{"formula": "cadmium cyanamide (CdCN2)", "sg": "R-3m, no. 166", "experimental value": "volume 13.10 Å³/atom (diffraction)", "xc": "DFT (PBEsol)", "average volume per atom [Å³/atom]": 13.1}
{"formula": "Ta2Se3", "sg": "P21/m", "case": "-1.2% biaxial strain in the (100) plane", "xc": "MACE-MPA-0 (machine-learned potential)", "average volume per atom [Å³/atom]": 20.3}
{"formula": "In2Sn", "sg": "C2/m, no. 12", "xc": "HSE06 hybrid DFT", "remark": "doubtful: it relaxed to a cell whose proportions differ from the given one's by over 8%", "average volume per atom [Å³/atom]": 26.8}
{"formula": "WV2N", "sg": "C2/m, no. 12", "xc": "PET-OMat-S (machine-learned potential)", "average volume per atom [Å³/atom]": 11.9}
{"formula": "TiAu2Ga", "sg": "P63/mmc, no. 194", "xc": "SevenNet-l3i5 (machine-learned potential)", "average volume per atom [Å³/atom]": 17.9}
{"formula": "cubic Laves phase ZrCo2", "experimental value": "volume 13.89 Å³/atom (diffraction)", "xc": "EAM (force field)", "average volume per atom [Å³/atom]": 13.9}
{"formula": "ordered CaS0.5Te0.5", "sg": "R3m, no. 160", "xc": "HSE06 hybrid DFT", "average volume per atom [Å³/atom]": 37.3}
{"formula": "MnNi2Al", "sg": "Fm-3m, no. 225", "xc": "HISS", "average volume per atom [Å³/atom]": 12.5}
{"formula": "rock-salt cesium fluoride", "experimental value": "volume 27.11 Å³/atom (diffraction)", "xc": "PET-MAD-S 1.6 (machine-learned potential)", "average volume per atom [Å³/atom]": 27.2}
{"formula": "CaCu3B", "sg": "P-6m2, no. 187", "xc": "r2SCAN+SOC", "average volume per atom [Å³/atom]": 14.2}
{"formula": "CaPdGa6", "sg": "P4/mmm, no. 123", "xc": "DFT (PBEsol)", "average volume per atom [Å³/atom]": 18.5}
{"formula": "Ba2SrMg6N6", "sg": "P-31m, no. 162", "xc": "r2SCAN meta-GGA", "average volume per atom [Å³/atom]": 15.3}
{"formula": "CdTi5", "sg": "P-6m2, no. 187", "case": "at 10 GPa", "xc": "DFT (PBEsol)", "average volume per atom [Å³/atom]": 16.0}
{"formula": "TiIr4Al3", "sg": "I4/mmm, no. 139", "xc": "r2SCAN meta-GGA", "average volume per atom [Å³/atom]": 13.9}
{"formula": "CsNa2InCl6", "sg": "R3, no. 146", "xc": "HISS", "average volume per atom [Å³/atom]": 29.1}
{"formula": "SnGe6C", "sg": "Pm, no. 6", "xc": "r2SCAN+SOC", "average volume per atom [Å³/atom]": 21.0}
{"formula": "AlRhF6", "sg": "R-3", "case": "-3% uniaxial strain along [1-100]", "xc": "MACE-MPA-0+D3(BJ) (machine-learned potential)", "average volume per atom [Å³/atom]": 11.2}
{"formula": "TiNbTaN3", "sg": "Cm", "xc": "DFT (PBEsol)", "average volume per atom [Å³/atom]": 10.3}
{"formula": "SrMnCoAs2", "sg": "F222, no. 22", "xc": "SevenNet-0 (machine-learned potential)", "average volume per atom [Å³/atom]": 19.0}
{"formula": "CuGa3As2Te2", "sg": "P-4m2, no. 115", "xc": "DFT-LDA", "average volume per atom [Å³/atom]": 24.1}
{"formula": "Fr3CsBr4I4", "sg": "Amm2", "xc": "SOGGA", "average volume per atom [Å³/atom]": 47.3}
{"formula": "Si2GeSn", "sg": "R3m", "xc": "DFT (PBEsol)", "average volume per atom [Å³/atom]": 23.9}
{"formula": "MgZn2Ga3", "sg": "Cmmm, no. 65", "xc": "PET-OMat-S (machine-learned potential)", "average volume per atom [Å³/atom]": 17.6}
{"formula": "calcite-type cadmium carbonate", "case": "at 3 GPa", "experimental value": "CdCO3 (R-3c) at ambient pressure: volume 11.39 Å³/atom (diffraction)", "xc": "DFT-LDA", "average volume per atom [Å³/atom]": 10.6}
{"formula": "Cs2CaMgSb2", "sg": "P-4m2, no. 115", "xc": "r2SCAN meta-GGA", "average volume per atom [Å³/atom]": 40.0}
{"formula": "Sn2PtS3Se3", "sg": "P3m1, no. 156", "xc": "r2SCAN+D3(BJ)", "average volume per atom [Å³/atom]": 23.0}
{"formula": "ordered Mg0.5Cd0.5S", "sg": "P-4m2, no. 115", "xc": "AM05", "average volume per atom [Å³/atom]": 24.3}
{"formula": "YRh2Zn3", "sg": "P6/mmm, no. 191", "xc": "HSE06 hybrid DFT", "average volume per atom [Å³/atom]": 16.7}
{"formula": "VRuIrGa", "sg": "F-43m, no. 216", "xc": "r2SCAN meta-GGA", "average volume per atom [Å³/atom]": 13.6}
{"formula": "LaCd5", "sg": "P6/mmm", "xc": "DFT-LDA", "average volume per atom [Å³/atom]": 22.3}
{"formula": "hcp zinc", "sg": "P63/mmc, no. 194", "experimental value": "volume 15.21 Å³/atom (diffraction)", "xc": "DFT-LDA", "average volume per atom [Å³/atom]": 12.7}
{"formula": "K3TaSeTe3", "sg": "R3m, no. 160", "xc": "DFT-LDA", "average volume per atom [Å³/atom]": 33.7}